Simulation summary

β-copper(I) chloride, +0.8% uniaxial strain parallel to [11̄00]
functional: revPBE
cell volume per atom: 21.7 Å3/atom
experiment: unstrained CuCl (P63mc): volume = 21.25 Å³/atom (diffraction)

monoclinic InGa₅N₆ (Cm), +3% uniaxial strain parallel to [100]
functional: DFT-PBEsol
cell volume per atom: 12.2 Å3/atom

hexagonal molybdenum phosphide (P6₃/mmc)
functional: DFT-PBEsol
cell volume per atom: 14.1 Å3/atom
experiment: MoP (P-6m2): volume = 14.35 Å³/atom (diffraction)

orthorhombic Ba₂SrTi₃O₉ (Cmmm), -1.2% uniaxial strain parallel to [100]
functional: DFT-PBE
cell volume per atom: 12.6 Å3/atom

tetragonal LaRh₂As₂ (P4/nmm)
functional: MACE-MPA-0 (machine-learned potential)
cell volume per atom: 18.9 Å3/atom

monoclinic ordered Na₀.₅Li₀.₅Pd₃ (C2/m), +1% (001) biaxial strain
functional: DFT-r2SCAN
cell volume per atom: 15.1 Å3/atom

rhombohedral Sr₂LaRuO₆ (R3̄), +3% (112̄0) biaxial strain
functional: MACE-MPA-0 (machine-learned potential)
cell volume per atom: 15.6 Å3/atom

orthorhombic Cd₃Hg₃Zn₂Se₈ (Cmm2)
functional: DFT-r2SCAN
cell volume per atom: 27.4 Å3/atom

monoclinic Ta₅Nb (P2/m)
functional: PET-MAD-S 1.6 (machine-learned potential)
cell volume per atom: 18.2 Å3/atom

Hg2STe (P-4m2), +1% uniaxial strain along [001]
functional: PBE+D4+SOC
cell volume per atom: 30.2 Å3/atom

HfNi2Si2 (I4/mmm), -1.2% biaxial strain in the (001) plane
functional: PET-OMAD-S (machine-learned potential)
cell volume per atom: 13.1 Å3/atom

monoclinic W₂CO (Cc)
functional: DFT-r2SCAN
cell volume per atom: 10.6 Å3/atom

orthorhombic MnFe₄ (Fmmm)
functional: PET-OMat-S (machine-learned potential)
cell volume per atom: 11.3 Å3/atom

orthorhombic LiLaVAs₂ (Pmmm), +3.6% (100) biaxial strain
functional: DFT (LDA)
cell volume per atom: 19.3 Å3/atom

monoclinic Ga₂AlAs₃ (Cc)
functional: DFT-PBEsol
cell volume per atom: 22.8 Å3/atom

rhombohedral Hf₄C₃N (R3̄m)
functional: PET-OMAD-S (machine-learned potential)
cell volume per atom: 12.0 Å3/atom